Calculated properties

formula & symmetry & case & method & remark & result & measured \\
\hline
Al$_{6}$FeGe$_{2}$(10$\bar{1}$0) & P$\bar{6}$2m & 11.7 Å film & v2-sregTM & - & density of states N(E) averaged over approximately E$_{F}$ ± 0.2 eV 0.247 states/eV per atom & - \\
Zr2S3 & C2/m & (010) surface, 10.7 Å film & BEEF-vdW & doubtful: it includes the strain energy of another functional's geometry & surface energy γ 0.7 J/m^2 & - \\
Ti7VCN7 & R3m & - & PET-MAD-S 1.6 (machine-learned potential) & - & bulk modulus B$_{0}$ 261 GPa & - \\
WZr$_{2}$Si$_{2}$(100) & P4/mbm & 13.3 Å film & HSE06 & - & density of states N(E) averaged over approximately E$_{F}$ ± 0.2 eV 0.535 states/eV per atom & - \\
Zn$_{2}$CaP$_{2}$ & P$\bar{3}$m1 & - & PET-OMAD-S (machine-learned potential) & - & mean atomic volume 19 A^3/atom & volume = 19.31 Å³/atom (diffraction) \\
Rh$_{4}$Ru$_{4}$Mn$_{4}$Si$_{3}$Ge & P$\bar{4}$3m & - & PBEsol+DMFT & - & largest long-lived d-shell local moment in the paramagnetic state 3.659 μB; maximum equal-time d-shell moment 3.806 μB & - \\
In$_{14}$Ni$_{3}$Pd$_{3}$ & R3m & Pt on the Ni site, 1 in 6 & r2SCAN & - & density of states N(E) averaged over approximately E$_{F}$ ± 0.4 eV 0.250 states/eV per atom & - \\
GeSi4C4Sn & Cm & neutral C-on-Si antisite (4-fold site), 30-atom cell & r2SCAN-L & doubtful: the cells may differ in a second way, such as a distortion that only some of them made, so their differences needn't come from the stated change & density of states N(E) averaged over approximately E$_{F}$ ± 0.4 eV 0.097 states/eV per atom & - \\
InSiS$_{3}$ & C2/m & atomically thin sheet, 1 layer & HSE06+D3 & doubtful: this method may have relaxed the cell to another structure than the given one & conduction band minimum below the vacuum level 4.2 eV & - \\
Ti$_{3}$ZrS$_{4}$Se$_{4}$ & Cm & - & r2SCAN+D3(BJ) & doubtful: the cell and its end members may not have kept one structure & excess enthalpy over a mechanical mixture of P63mc ZrSSe and P63mc TiSSe 19.34 meV/atom & - \\
Pd$_{3}$S$_{4}$ & Fd$\bar{3}$m & Cl on the S site, 1 in 32 & OFR2 & - & density of states N(E) averaged over approximately E$_{F}$ ± 0.4 eV 0.470 states/eV per atom & - \\
Ni$_{2}$BaSi & Pmmn & - & TM & - & density of states N(E) averaged over approximately E$_{F}$ ± 0.2 eV 0.486 states/eV per atom & - \\
Co$_{3}$NbC$_{4}$ & Pm$\bar{3}$m & - & HSE06 & - & computed VBM–CBM gap 0.0 eV & - \\
AlCuAgTi(110) & P4mm & 6.0 Å film & TM & doubtful: it includes the strain energy of another functional's geometry & surface energy γ 1.9 J/m^2 & - \\
TiHf$_{3}$S$_{5}$Se$_{3}$ & Cm & - & PET-MAD-S 1.6+D3(BJ) (machine-learned potential) & - & G$_{VRH}$ 23.12 GPa; isotropic Young's modulus in the Voigt–Reuss–Hill (VRH) scheme 56.99 GPa; isotropic Poisson ratio (VRH) 0.233 & - \\
Co3CuAl4 & P4/mmm & - & MS-B86bl & - & density of states N(E) averaged over approximately E$_{F}$ ± 0.4 eV 0.380 states/eV per atom & - \\